First-principles data

With r2SCAN meta-GGA, we obtain for La5Sb3 in #193 an energy of formation of -1.18 eV per atom. Experiment gives it a formation enthalpy of -853.7 kJ/mol (300 K, direct-reaction isoperibol calorimetry).
Calculations on ordered TbGe0.25Si0.75 in #25 with r2SCAN meta-GGA yield an energy of formation of -0.92 eV per atom.
With PBE0, we obtain for IrCa4O6 in #167 an energy of formation of -2.43 eV per atom.
With r2SCAN+U, we obtain for Ta2MnBa3O9 in #164 an energy of formation of -3.26 eV per atom.
Calculations on Pt4CaNa in #216 with r2SCAN meta-GGA yield an energy of formation of -0.80 eV per atom.
Calculations on Ga3NiHf2 in #166 with DFT (PBEsol) yield an energy of formation of -0.53 eV per atom.
Calculations on As2Se3 in #62 with HSE06+D3 yield an energy of formation of -0.10 eV per atom. Experimentally, As2Se3 (phase not stated) has a formation enthalpy of -102.51 kJ/mol (single crystal, 298.15 K).
Calculations on BiGa2As in #122 with r2SCAN+rVV10 yield an energy of formation of -0.19 eV per atom.
With r2SCAN meta-GGA, we obtain for A15 Mo3Ga in Pm-3n an energy of formation of -0.19 eV per atom. Measurements on it find a formation enthalpy of -66.4 kJ/mol (powder, high-temperature direct synthesis calorimetry).
Calculations on SiSeS in #46 with r2SCAN+rVV10 yield an energy of formation of -0.61 eV per atom.
Calculations on zircon-type VLuO4 with HSE06+D3 yield an energy of formation of -3.09 eV per atom.
With r2SCAN+rVV10, we obtain for CoSO4F in #2 an energy of formation of -1.52 eV per atom.
With HSE06+D3, we obtain for LaTlI in #166 an energy of formation of -1.09 eV per atom.
With r2SCAN+rVV10, we obtain for orthorhombic Ca3AsN an energy of formation of -1.33 eV per atom.
With r2SCAN+rVV10, we obtain for PtK2Te2 in #36 an energy of formation of -0.92 eV per atom.
With r2SCAN meta-GGA, we obtain for B2 ZnSc an energy of formation of -0.41 eV per atom. Experimentally, ZnSc (Pm-3m) has a formation enthalpy of -83 kJ/mol, or -0.4301 eV/atom (298 K, high-temperature direct synthesis calorimetry).
Calculations on Ni2ZnO4 in #88 with r2SCAN+U yield an energy of formation of -1.22 eV per atom.
Calculations on Ag2GeS3 in #9 with r2SCAN meta-GGA yield an energy of formation of -0.30 eV per atom. In experiments on Ag2GeS3 (Cmc21), the formation enthalpy is -198 kJ/mol (298 K, EMF).
Calculations on SnZrO4 in #65 with HSEsol yield an energy of formation of -2.69 eV per atom.
With HSE06 hybrid DFT, we obtain for GaMg2SbO6 in #146 an energy of formation of -2.16 eV per atom.
Calculations on SnInTe3 in #148 with r2SCAN+rVV10 yield an energy of formation of -0.27 eV per atom.
With optB86b-vdW, we obtain for LaCN2F in #63 an energy of formation of -1.83 eV per atom.
With r2SCAN meta-GGA, we obtain for Al4ZnAs4S in #160 an energy of formation of -0.69 eV per atom.
Calculations on Ta2NiBa3O9 in #164 with r2SCAN meta-GGA yield an energy of formation of -3.05 eV per atom.